1. rhombohedral ordered In0.25Al0.75P0.5As0.5 [R3m], 2 GPa: DFT (PBEsol) V/N 22.2 A^3/atom
2. In2Ga2NSb3 [Cm], at 3 GPa: PET-MAD-S 1.6 (machine-learned potential) V/N 25.0 A^3/atom
3. trigonal Pt9Cd2In [P-3m1]: HSEsol+SOC V/N 15.6 A^3/atom
4. hexagonal MoIr3 [P6_3/mmc], +2.4% biaxial strain parallel to (11-20): OFR2 V/N 14.8 A^3/atom [experiment: unstrained MoIr3 (P63/mmc): volume = 14.29 Å³/atom (diffraction)]
5. LuGe2NbO8 [I-4]: PET-MAD-S 1.6+D3(BJ) (machine-learned potential) V/N 10.3 A^3/atom
6. tetragonal Pt4NiPd3Si4 [I-42m]: DFT (PBEsol) V/N 13.9 A^3/atom
7. orthorhombic Ca2ThS4 [Cmmm], under uniaxial strain of -3% in the [001] direction: r2SCAN meta-GGA V/N 27.1 A^3/atom
8. rhombohedral SrMoF6 [R-3]: DFT (PBEsol) V/N 20.5 A^3/atom
9. orthorhombic As2OS2 [Cmc2_1]: rVV10 V/N 20.4 A^3/atom
10. CrB-type NbB [Cmcm], -1.6% biaxial strain in the (001) plane: r2SCAN+D3(BJ) V/N 11.0 A^3/atom [experiment: unstrained NbB (Cmcm): volume = 11.39 Å³/atom (diffraction)]
11. tetragonal In5NSb4 [I-4]: AM05 V/N 29.7 A^3/atom
12. orthorhombic tridymite (silica) [C222_1], 4.5 GPa: r2SCAN-L V/N 12.6 A^3/atom [experiment: SiO2 (C2221) at ambient pressure: volume = 15.08 Å³/atom (diffraction)]